Simulation summary

Q: What does r²SCAN give for monoclinic AgAu2Sc2InO6 [C2/m]?
A: The cell volume per atom is 14.1 Å^3/atom.

Q: What does r²SCAN give for B33 ZrAl?
A: The cell volume per atom is 19.6 Å^3/atom.

Task: estimate the r²SCAN result for double perovskite Ba2CdTeO6.
Answer: cell volume per atom 14.7 Å^3/atom

Task: estimate the r²SCAN result for rhombohedral palladium aluminum germanide Pd3Al4Ge [R-3m].
Answer: cell volume per atom 16.6 Å^3/atom

Task: estimate the r²SCAN result for tetragonal ZrSiP [P4/nmm].
Answer: cell volume per atom 17.2 Å^3/atom

Task: estimate the r²SCAN result for triclinic CaMn3GaAl7Te16 [P1].
Answer: cell volume per atom 32.8 Å^3/atom

Q: What does r²SCAN give for trigonal Hf2CSb2 [P-3m1]?
A: The cell volume per atom is 21.4 Å^3/atom.

Q: What does HSE06 give for tetragonal Li2AlBS4 [I-4]?
A: The cell volume per atom is 17.3 Å^3/atom.

Task: estimate the r2SCAN+rVV10 result for monoclinic CrTeO6 [P21] (no spin).
Answer: cell volume per atom 12.9 Å^3/atom

Q: What does r²SCAN give for rhombohedral Mo-Co-Ni compound MoCo3Ni8 [R-3m]?
A: The cell volume per atom is 11.0 Å^3/atom.

Q: What does r2SCAN+rVV10 give for monoclinic thallium lead chloride TlPb2Cl5 [P21/c]?
A: The cell volume per atom is 27.1 Å^3/atom.
Measurements on it find a volume of 27.68 Å³/atom (diffraction).

Task: estimate the r²SCAN result for tetragonal CaZnGe2N4 [I-4].
Answer: cell volume per atom 12.5 Å^3/atom

Task: estimate the PBEsol result for tetragonal Mg-Pt-Tl compound Mg5Pt6Tl [P4/mmm].
Answer: cell volume per atom 15.9 Å^3/atom

Task: estimate the r²SCAN result for NiAs-type MgSe.
Answer: cell volume per atom 20.4 Å^3/atom

Task: estimate the r²SCAN result for monoclinic LiY2SbO6 [P21/c].
Answer: cell volume per atom 11.8 Å^3/atom

Task: estimate the r²SCAN result for orthorhombic Pt-Ga compound Pt5Ga3 [Cmmm].
Answer: cell volume per atom 14.9 Å^3/atom
Experimentally, Pt5Ga3 (Cmmm) has a volume of 14.74 Å³/atom (diffraction).

Task: estimate the r²SCAN result for trigonal Ti3H5O [P-3m1].
Answer: cell volume per atom 7.8 Å^3/atom

Q: What does HSE06 give for monoclinic Na2Sr(O2)2 [C2/m]?
A: The cell volume per atom is 13.6 Å^3/atom.

Task: estimate the r2SCAN+rVV10 result for skippenite (Bi2TeSe2).
Answer: cell volume per atom 31.0 Å^3/atom
In experiments on it, the volume is 29.43 Å³/atom (diffraction).

Task: estimate the PBEsol result for orthorhombic calcium iridium silicide CaIrSi [Pnma].
Answer: cell volume per atom 17.5 Å^3/atom

Q: What does r2SCAN+U give for Mg3Fe8Ti(SO4)8F8 [P1]?
A: The cell volume per atom is 12.2 Å^3/atom.

Q: What does r²SCAN give for monoclinic strontium zirconium nitride Sr2Zr3N5 [P21/m]?
A: The cell volume per atom is 14.1 Å^3/atom.

Task: estimate the r²SCAN result for triclinic In7Ga8Al16IrO48 [P1].
Answer: cell volume per atom 11.2 Å^3/atom

Task: estimate the r2SCAN+rVV10 result for YBiO4 [Cmmm].
Answer: cell volume per atom 14.3 Å^3/atom